| compound | space group | case | theory | atomic volume [Å^3/atom] | experiment |
|---|---|---|---|---|---|
| AlB2PAs2 | Imm2 | -2% uniaxial strain along [010] | PET-OMat-S (machine-learned potential) | 15.9 | - |
| Li4BaN2 | I41/amd | - | r²SCAN | 14.8 | - |
| 1T-niobium disulphide | - | - | rVV10 | 19.9 | - |
| RbSiH₂ | C2 | (100)-plane biaxial strain: +1% | MS0 | 25.0 | - |
| NiCuMoTi₃ | I4/mmm | (110)-plane biaxial strain: +2% | BEEF-vdW | 15.1 | - |
| NaAg4Cl5 | I4/mmm | +1.5% uniaxial strain along [001] | r²SCAN | 21.5 | - |
| carbon ditelluride | Pa3̄ | under 3 GPa | r2SCAN+D3(BJ) | 29.1 | - |
| Al₃Ni₅ | Cmmm | - | optB88-vdW | 11.7 | - |
| boron phosphide | R3̄m | - | GFN1-xTB (tight binding) | 12.1 | BP (F-43m): volume 11.68 Å³/atom (diffraction) |
| CaPdAl6 | P4/mmm | -1.6% biaxial strain in the (001) plane | HISS | 19.0 | - |
| CuPdYLa | Amm2 | - | GGA-PBEsol | 22.8 | - |
| AgCuBa | Amm2 | - | HSE06 | 28.3 | - |
| AlB2-type Zn₂Sc | - | (0001)-plane biaxial strain: -3% | GGA-PBEsol | 16.1 | - |
| Be₃Sr₃Sb₂AsH₃ | R3 | - | HISS+SOC | 18.0 | - |
| calcium tin oxide | C2/m | - | rVV10 | 14.2 | CaSnO3 (Pm-3m): volume 10.97 Å³/atom (diffraction) |
| Cd₂SrBa₂ | P3̄m1 | - | HISS+SOC | 44.3 | - |
| magnesium metastannate | P2₁/m | -0.8% strain applied along the [010] axis | r²SCAN | 13.0 | - |
| V₂YLaO₈ | I4̄ | (100)-plane biaxial strain: -3% | GGA-PBEsol | 12.0 | - |
| ordered Mg₀.₂₅Hg₀.₅Zn₀.₂₅Te | P4̄m2 | - | HSE06 | 33.3 | - |
| Ba2BeN2 | I4/mmm | - | mBEEF | 20.5 | - |
| NiIn | P63/mmc | - | r2SCAN+rVV10 | 17.1 | - |
| Li₅PS | P4/mmm | - | r²SCAN | 14.0 | - |
| RhW | Pmma | (010)-plane biaxial strain: -1.2% | PET-OMat-S (machine-learned potential) | 14.7 | - |
| FrBrCl | C2/m | under 1 GPa | GGA-PBEsol | 38.4 | - |